DFT results

| Compound | Space group | lab value | Method | Mean atomic volume [A^3/atom] |
|---|---|---|---|---|
| NiFe3NbSc | No. 160 | - | r2SCAN | 13.8 |
| ThGe | P63/mmc | ThGe (Fm-3m): volume = 27.63 Å³/atom (diffraction) | r2SCAN | 29.1 |
| Co6O7 | No. 166 | - | r2SCAN+U+rVV10 | 9.4 |
| Mg16ThSi7O32 | P-43m | - | r2SCAN0 | 9.7 |
| HfThCN | No. 160 | - | r2SCAN | 14.9 |
| Be3Zn2GeSi4N10 | No. 26 | - | HSE06 | 9.2 |
| ReTa4N3 | No. 38 | - | r2SCAN | 12.2 |
| Ca4Ge2S3 | No. 194 | - | r2SCAN+rVV10 | 23.1 |
| ZnCdHg2S4 | No. 3 | - | HSEsol | 23.4 |
| Ni2Sn | P63/mmc | - | r2SCAN | 13.7 |
| ZnV2TiC2 | No. 194 | - | r2SCAN | 11.4 |
| Mo3Ge5 | No. 118 | - | r2SCAN | 16.1 |
| NiVB3 | No. 63 | - | PBEsol | 7.8 |
| Ti36HfSi17N18 | No. 187 | - | PBEsol | 12.1 |
| LaMoO5 | P-1 | - | r2SCAN+U | 14.0 |
| SnSc2Y2SiO | No. 12 | - | r2SCAN | 20.8 |